Computed values

| formula | space group | theory | result | observed |
|---|---|---|---|---|
| CrGa4 | Im-3m | PBE | ρ_calc 6.033 g/cm3; ⟨dNN⟩ 2.455 Å; length of lattice vector a 5.669 Å; mean distance between the chromium site and the 8 closest atoms 2.455 Å | a = 5.64 Å (PtHg4 type) |
| CdSiSb2 | P3m1 | LDA | ρ_calc 5.379 g/cm3; ⟨dNN⟩ 2.610 Å; length of lattice vector a 4.343 Å; lattice constant c 7.259 Å; mean distance between the antimony site and the 4 closest atoms 2.681 Å | - |
| CsCuI3 | P6_3/mmc | PBE | ρ_calc 4.950 g/cm3; ⟨dNN⟩ 3.065 Å; length of lattice vector a 7.999 Å; lattice constant c 6.988 Å; mean distance between the copper site and the 6 closest atoms 2.831 Å | - |
| B2 HfPt | Pm-3m | PBEsol | ρ_calc 17.47 g/cm3; ⟨dNN⟩ 2.847 Å; length of lattice vector a 3.287 Å; mean distance between the platinum site and the 8 closest atoms 2.847 Å | a = 3.23 Å (diffraction) |